When InP₂Se₆Tl [P1̄, #2] (on the r2SCAN+rVV10 structure) is calculated with DD-RSH-CAM with spin-orbit coupling, the calculated bandgap is 2.41 eV.

When wurtz-stannite AgCd₂GaS₄ is calculated with r²SCAN-L, the calculated bandgap is 1.36 eV. Experiment gives it a band gap of 2.15 eV (300 K).

We ran r²SCAN on the thallium cadmium iodide Tl₄CdI₆ [P4/mnc, #128] and found that its calculated bandgap is 2.50 eV. Experimentally, it has a band gap of 2.8 eV.

When Li₂O₆TeW [P2₁/c, #14] (on the r2SCAN structure) is calculated with G₀W₀@HSE06, the calculated bandgap is 6.09 eV.

We ran HSE on TeI₄ (tellurium tetraiodide) [I4₁/amd, #141] (on the r2SCAN+rVV10 structure) and found that its calculated bandgap is 2.25 eV.

When BaSrTi₂O₆ (BST50) [Fm3̄m, #225] (on the r2SCAN structure) is calculated with CAM-B3LYP, the calculated bandgap is 6.34 eV. Experimentally, Ba0.5Sr0.5TiO3 (alloy, Pm-3m) has an optical gap of 3.96 eV (film).

We ran evGW0 on the thallium lead telluride Tl₄PbTe₃ [I4/mcm, #140] (on the r2SCAN+rVV10 structure) and found that its calculated bandgap is 0.59 eV. Measurements on it find a band gap of 0.19 eV (tetragonal, single crystal, ellipsometry / UV-vis diffuse reflectance).

We ran B3LYP on I₆TeTl₂ [P2₁/c, #14] (remark: it relaxed far from the starting structure) and found that its calculated bandgap is 2.90 eV. Measurements on it find an optical gap of 1.47 eV (optical).

We ran r²SCAN+D4 on Cd4P2I3 [Pbca] and found that its calculated bandgap is 1.99 eV.

When CdCs₂Ge₃S₈ [P2₁2₁2₁, #19] (on the r2SCAN+rVV10 structure) is calculated with G₀W₀@r²SCAN, the calculated bandgap is 4.10 eV. In the lab, it shows a band gap of 3.38 eV (orthorhombic).

We ran r²SCANh on beta-potassium hexafluoroaluminate and found that its calculated bandgap is 8.66 eV.

When perovskite samarium chromite is calculated with HSE06+D3 (remark: 4f levels left out), the calculated bandgap is 4.43 eV.